Simulation summary

Q: What does SCAN give for Ba₂SrS₃ (P3̄m1) (remark: doubtful: it includes the strain energy of another functional's geometry)?
A: The formation energy is -2.44 eV per atom.

Q: What does hybrid DFT (HSE06) give for PbGeSi₃ (R3m) (remark: doubtful: it includes the strain energy of another functional's geometry)?
A: The formation energy is 0.26 eV per atom.

Task: estimate the hybrid DFT (HSE06) result for CaLuS₂ (R3̄m) (remark: doubtful: it includes the strain energy of another functional's geometry).
Answer: formation energy -2.15 eV per atom

Task: estimate the DFT (PBEsol) result for RhNiAl₂ (Fm3̄m).
Answer: formation energy -0.83 eV per atom

Experimentally, CuAsS (Pnma) has a formation enthalpy of -0.2215 eV/atom (298 K, EMF with Cu+ solid electrolyte).
Q: What does r²SCAN+rVV10 give for CuAsS (Pmn21)?
A: The formation energy is -0.18 eV per atom.

Q: What does DFT (PBEsol) give for Ba₂SrMg (P4/mmm)?
A: The formation energy is -0.03 eV per atom.

Task: estimate the TM result for CoIr2Si6 (P-3m1).
Answer: formation energy -0.52 eV per atom

Task: estimate the DFT (r2SCAN) result for Al₃GaN₃P (Cm).
Answer: formation energy -0.92 eV per atom

Task: estimate the mBEEF result for CsK₄CuO₂Se (P4/mmm).
Answer: formation energy -1.23 eV per atom

Task: estimate the MACE-MPA-0+D3(BJ) (machine-learned potential) result for ZrTeHBr (R3m).
Answer: formation energy -1.12 eV per atom

Task: estimate the DFT-LDA result for TiSi₃C₄ (Pmm2) (remark: doubtful: it includes the strain energy of another functional's geometry).
Answer: formation energy -0.13 eV per atom

Task: estimate the PET-OMat-S (machine-learned potential) result for Co3IrGe4 (Pm) (remark: doubtful: it relaxed to a cell whose proportions differ from the given one's by over 8%).
Answer: formation energy -0.23 eV per atom

Task: estimate the AM05 result for BeZnB (F4̄3m).
Answer: formation energy 0.28 eV per atom

Task: estimate the DFT (r2SCAN) result for Sr₂Mg₄BiSb₃ (Amm2).
Answer: formation energy -0.77 eV per atom

Q: What does DFT (PBEsol) give for PdInNiSn₂ (P3m1)?
A: The formation energy is -0.26 eV per atom.

Q: What does r²SCAN+rVV10 give for CaLaRuNi (Amm2) (remark: doubtful: it includes the strain energy of another functional's geometry)?
A: The formation energy is -0.06 eV per atom.

Task: estimate the MS-B86bl result for Ca₂BN₂I (R3̄m).
Answer: formation energy -1.24 eV per atom

Q: What does r²SCAN+SOC give for LuTaN₂ (P6₃/mmc)?
A: The formation energy is -1.72 eV per atom.

Q: What does rev-vdW-DF2 give for KGaSSe (R3m) (remark: doubtful: it includes the strain energy of another functional's geometry)?
A: The formation energy is -0.85 eV per atom.

Q: What does r²SCAN+SOC give for MgAu₂ZnGa (P3m1)?
A: The formation energy is -0.38 eV per atom.

Q: What does hybrid DFT (HSE06) give for ScW₂Si₂ (P4/mbm)?
A: The formation energy is -0.28 eV per atom.

Task: estimate the DFT-LDA result for RbKZnO₂ (I4mm) (remark: doubtful: it includes the strain energy of another functional's geometry).
Answer: formation energy -1.48 eV per atom

Task: estimate the PET-OMat-S (machine-learned potential) result for WSnS2Te2 (C2).
Answer: formation energy -0.17 eV per atom

Experimentally, SrSi2 (I41/amd) has a formation enthalpy of -120.9 kJ/mol (298 K, Knudsen effusion mass spectrometry and weight loss).
Task: estimate the hybrid DFT (HSE06) result for SrSi₂ (P3̄m1) (remark: doubtful: it includes the strain energy of another functional's geometry).
Answer: formation energy -0.37 eV per atom